Computed values

Calculations on B1 LaP with DFT-PBEsol yield an atomic volume of 26.7 Å^3/atom. Measurements on it find a volume of 27.18 Å³/atom (diffraction).
With PET-OMAD-S (machine-learned potential), we obtain for BaAlSiH (P3m1) an atomic volume of 20.4 Å^3/atom.
With DFT-PBEsol, we obtain for rock-salt SrS (Fm$\bar{3}$m) an atomic volume of 26.6 Å^3/atom. As measured, SrS (Fm-3m) has a volume of 27.14 Å³/atom (diffraction).
Calculations on tetragonal LiInO$_{2}$ (+2% equibiaxial strain in (001)) with PBE+D3 yield an atomic volume of 11.3 Å^3/atom.
With DFT (LDA), we obtain for 3C-SiC (F-43m) an atomic volume of 10.2 Å^3/atom. When it is measured, the volume is 10.35 Å³/atom (diffraction).
With PET-MAD-S 1.6 (machine-learned potential), we obtain for hexagonal CdTe (at 4.5 GPa) an atomic volume of 32.0 Å^3/atom. Experiment gives CdTe (F-43m) at ambient pressure a volume of 34.01 Å³/atom (diffraction).
Calculations on delta-Pd$_{2}$Al$_{3}$ with DFT-PBEsol yield an atomic volume of 15.8 Å^3/atom.
Calculations on TiNb2C (P63/mmc) with DFT-PBEsol yield an atomic volume of 14.7 Å^3/atom.
With CHGNet 0.3.0 (machine-learned potential), we obtain for Cs$_{2}$AgSbCl$_{6}$ double perovskite (+1.2% equibiaxial strain in (111)) an atomic volume of 32.1 Å^3/atom. Experiment gives unstrained Cs2AgSbCl6 (Fm-3m) a volume of 30.32 Å³/atom (213 K, diffraction).
Calculations on AlB2-type VB$_{2}$ (P6/mmm) (at 10 GPa) with DFT-r2SCAN yield an atomic volume of 7.5 Å^3/atom. Measurements on VB2 (P6/mmm) at ambient pressure find a volume of 7.82 Å³/atom (diffraction).
Calculations on ZnO (+2.4% equibiaxial strain in (0001)) with DFT-PBEsol yield an atomic volume of 12.0 Å^3/atom. In the lab, unstrained ZnO (P63mc) shows a volume of 11.90 Å³/atom (293 K, diffraction).
With DFT-PBEsol, we obtain for ordered Ga$_{0.5}$Al$_{0.5}$As (P3m1) ([0001] axis strained uniaxially by +2.4%) an atomic volume of 23.3 Å^3/atom.
With DFT-PBEsol, we obtain for α-NaCoO$_{2}$ (at 7.5 GPa) an atomic volume of 8.9 Å^3/atom.
Calculations on beta-Sn (I4$_{1}$/amd) (at 6 GPa) with DFT-r2SCAN yield an atomic volume of 25.2 Å^3/atom. In experiments on Sn (I41/amd) at ambient pressure, the volume is 27.05 Å³/atom (diffraction).
With DFT-PBEsol, we obtain for L12 Pt$_{3}$Sn (Pm$\bar{3}$m) (at 4 GPa) an atomic volume of 15.8 Å^3/atom. Experiment gives Pt3Sn (Pm-3m) at ambient pressure a volume of 16.00 Å³/atom (diffraction).
With PET-OMAD-S (machine-learned potential), we obtain for Ba$_{2}$ClF$_{3}$ (Pn$\bar{3}$m) an atomic volume of 23.4 Å^3/atom.
With MEAM (force field), we obtain for Al ([110] axis strained uniaxially by -0.5%) an atomic volume of 16.5 Å^3/atom. As measured, unstrained Al (Fm-3m) has a volume of 16.60 Å³/atom (diffraction).
With DFT (LDA), we obtain for otavite (CdCO$_{3}$) (R$\bar{3}$c) an atomic volume of 11.1 Å^3/atom. Experiment gives it a volume of 11.39 Å³/atom (diffraction).
Calculations on c-BN (at 16 GPa) with WC yield an atomic volume of 5.7 Å^3/atom. Experimentally, BN (F-43m) at ambient pressure has a volume of 5.91 Å³/atom (diffraction).
With EAM (force field), we obtain for B19 MoPt an atomic volume of 16.0 Å^3/atom.
Calculations on tetragonal YC$_{2}$ ([001] axis strained uniaxially by -3%) with DFT-r2SCAN yield an atomic volume of 13.6 Å^3/atom. Measurements on unstrained YC2 (I4/mmm) find a volume of 13.95 Å³/atom (diffraction).
With DFT-PBEsol, we obtain for Sn$_{3}$PbO$_{8}$ (Immm) an atomic volume of 12.7 Å^3/atom.
With DFT (LDA), we obtain for TiAgGa$_{2}$ (P4/mmm) an atomic volume of 15.1 Å^3/atom.
With rSCAN, we obtain for B$_{2}$AsSb (P$\bar{4}$m2) an atomic volume of 15.9 Å^3/atom.
With DFT (LDA), we obtain for NaNCO (R3m) an atomic volume of 13.0 Å^3/atom. Experiment gives NaNCO (R3m) a volume of 13.93 Å³/atom (diffraction).
With DFT-PBEsol, we obtain for zinc-blende ZnS (F$\bar{4}$3m) an atomic volume of 19.3 Å^3/atom. As measured, it has a volume of 20.51 Å³/atom (diffraction).
Calculations on ScYN$_{2}$ (R3m) with PET-OMAD-S (machine-learned potential) yield an atomic volume of 16.0 Å^3/atom.
Calculations on MgBe$_{2}$N$_{2}$ (P$\bar{3}$m1) (at 4.5 GPa) with DFT-PBEsol yield an atomic volume of 7.4 Å^3/atom. When MgBe2N2 (P-3m1) at ambient pressure is measured, the volume is 7.70 Å³/atom (diffraction).
Calculations on Cs$_{2}$HgO$_{2}$ (I4/mmm) with DFT (LDA) yield an atomic volume of 26.3 Å^3/atom. In experiments on it, the volume is 27.46 Å³/atom (diffraction).
With BLYP, we obtain for Na$_{4}$ClF$_{3}$ (Pm$\bar{3}$m) an atomic volume of 16.6 Å^3/atom.
Calculations on Pt (-1.2% equibiaxial strain in (001)) with DFT (LDA) yield an atomic volume of 14.7 Å^3/atom. As measured, unstrained Pt (Fm-3m) has a volume of 15.09 Å³/atom (diffraction).
With DFT-PBE, we obtain for Si$_{2}$CSn (Fmm2) ([001] axis strained uniaxially by -1%) an atomic volume of 18.9 Å^3/atom.